According to GGA-PBE, K₂HN (R3m) has a volume of 21.6 Å³ per atom.
According to vdW-DF-cx, Ga₂SeTe₂ (R3̄m) has a lowest optical phonon at the zone centre (negative if imaginary) of -67.47 cm⁻¹.
In experiments on Na3Sb (Na3As type, P63/mmc) at ambient pressure, a = 5.355, c = 9.496 Å. In experiments on Na3Sb (hexagonal, P63/mmc) at ambient pressure, the density is 2.67 g/cm³ (calculated from crystal structure). At the r²SCAN level, Na3As-type Na₃Sb (at 4 GPa) shows a lattice constant a of 5.093 Å, a lattice constant c of 8.998 Å, a density of 3.134 g/cm³, a mean distance to the nearest neighbour of 2.957 Å, a shortest distance from Na to its first shell of neighbours of 2.940 Å and a longest distance from Na to its first shell of neighbours of 3.312 Å.
When BiSbSe2Te (tetradymite solid solution, R-3m) is measured, the band gap is 0.3 eV (77 K, scanning tunneling spectroscopy). According to PBEsol+D3, BiSbSe₂Te (R3m) has a computed smallest direct gap of 0.266 eV.